r²SCAN gives Fe₃Ge [#225] (remark: without LO-TO splitting) a highest Γ-point phonon frequency of 282 cm⁻¹.

r²SCAN predicts that Sc₂AsTe [#166] has a wavenumber of the lowest-lying optical phonon at the Brillouin zone centre (negative if imaginary) of 123.1 cm⁻¹.

GGA-PBEsol predicts that ScAgF4 [P4/mmm] has a theoretical band-gap energy of 2.47 eV.

GGA-PBEsol gives IrGeTe4 [P-1] a lattice parameter a of 4.028 angstrom, a unit-cell parameter b of 6.729 angstrom, a cell parameter along the c axis of 6.766 angstrom, a density ρ of 8.504 g/cc, an average nearest-neighbor distance ⟨dNN⟩ of 2.669 angstrom and a mean interatomic distance between germanium and its 6 nearest neighbouring atoms of 2.808 angstrom.

r²SCAN predicts that MgCd2Zn2O5 [R3m] has a heat of formation of -1.64 eV atom⁻¹.

r²SCAN gives CdPb₂S₃ [#71] an average volume per atom of 24.5 Å³ per atom.

HSE gives Ni2GeO4 [Fd-3m] (-2% biaxial strain in the (001) plane) (remark: without LO-TO splitting) a highest Γ-point phonon frequency of 792 cm⁻¹.

HISS predicts that GaLiS₂ [#122] (at the lattice parameters of LiInS₂) has a theoretical band-gap energy of 4.09 eV. As measured, unstrained GaLiS2 (orthorhombic Pna21) has a band gap of 4.15 eV (single crystal, optical absorption).

PET-OMAD-S (machine-learned potential) gives Ga₂CaSe₂Te₂ [#66] (remark: without LO-TO splitting) a highest Γ-point phonon frequency of 257 cm⁻¹.

PET-OMat-S (machine-learned potential) predicts that CsNaZn2P2 [P-3m1] has a C44 of 15.58 GPa, a Poisson's ratio (Voigt–Reuss–Hill average) of 0.226, a longitudinal acoustic velocity (polycrystalline average) of 4.357 km s⁻¹, a transverse elastic wave velocity in the polycrystal of 2.594 km s⁻¹ and a Debye temperature from elastic wave velocities of 293.8 K.

HSE predicts that HgBa₂O₃ [#166] has a lattice parameter a of 4.027 angstrom, a cell parameter along the c axis of 29.12 angstrom, a density ρ of 6.372 g/cc and an average nearest-neighbor distance ⟨dNN⟩ of 2.344 angstrom.

rVV10 predicts that MoTi₂S₅Se [#156] has a heat of formation of -1.13 eV atom⁻¹.